Simulation summary

DFT (r2SCAN) gives tetragonal Mg$_2$CuInSe$_4$ (I$\bar{4}$2m) (remark: doubtful) a c-axis lattice thermal conductivity at 300 K of 5.923 W m⁻¹ K⁻¹.

DFT (r2SCAN) gives MgHfIrRh (F-43m) a V/N of 15.9 A^3/atom.

DFT (PBEsol) predicts that tetragonal AgB (I4/mmm) has a resistivity ρ at 300 K of 13.2 μΩ-cm.

r²SCAN+SOC predicts that Nb3Rh (Pm-3n) (+0.5% uniaxial strain along [110]) has a near-Fermi-level density of states (DOS, window half-width ≈ 0.2 eV) of 0.658 states/eV per atom, a total energy per atom referenced to zero strain of 0.291 meV/atom and a uniaxial tensile stress (negative in compression) of 1.080 GPa.

rigid-ion Morse (force field) predicts that ilmenite-type zinc metasilicate (R$\bar{3}$) (-1.5% strain applied along the [1$\bar{1}$00] axis) (remark: without LO-TO splitting) has a highest phonon wavenumber at q = 0 (without LO–TO splitting) of 926 1/cm.

Experiment gives MoAl5 (R-3c) a volume of 15.47 Å³/atom (diffraction). hybrid DFT (HSE06) gives MoAl5 (Amm2) a V/N of 15.5 A^3/atom.

DFT (r2SCAN) predicts that rhombohedral Pb$_7$SSe$_5$Te (R3m) has a lowest zone-center optical phonon frequency (negative if imaginary) of 19.14 1/cm.

DFT (r2SCAN) predicts that Zr5Hg (P4/mmm) (on the lattice of Zr5Zn) has a near-Fermi-level density of states (DOS, window half-width ≈ 0.2 eV) of 1.246 states/eV per atom.

MACE-MPA-0 (machine-learned potential) gives Ta4Nb4MnFe (Cmmm) (+1.6% uniaxial strain along [010]) a V/N of 16.8 A^3/atom.

r²SCAN+D3(BJ) gives Sb6S2Se2Te5 (C2/m) a calculated lowest direct bandgap of 0.496 eV.

PET-OMAD-S (machine-learned potential) predicts that cubic TiPtSi (F$\bar{4}$3m) has an incompressibility of 179 GPa.

Stillinger-Weber (force field) gives zinc monoselenide (+4.5% strain applied along the [110] axis) a total energy per atom referenced to zero strain of 11.89 meV/atom and a uniaxial tensile stress (negative in compression) of 3.932 GPa.

DFT (r2SCAN) gives trigonal HfZr$_2$SiC$_4$ (P3m1) (-0.75% (11$\bar{2}$0) biaxial strain) a total energy per atom referenced to zero strain of 1.366 meV/atom and an average of the two in-plane principal stresses (tension taken as positive) of -1.944 GPa.

DFT (LDA) gives tetragonal HfBi$_2$ (P4/nmm) a calculated VBM–CBM gap of 0.00 eV.

DFT (PBEsol) predicts that tetragonal In$_2$YSi$_2$ (I4/mmm) (remark: without LO-TO splitting) has a highest phonon wavenumber at q = 0 (without LO–TO splitting) of 425 1/cm.

DFT (r2SCAN) gives cubic Sr$_2$Ir (Fm$\bar{3}$m) an average Fermi velocity of 3.569 10⁵ m/s, a Drude ħω_p (rms average over x, y and z) of 3.418 eV and an orientationally averaged ρλ figure of merit of 16.18 10⁻¹⁶ Ω m².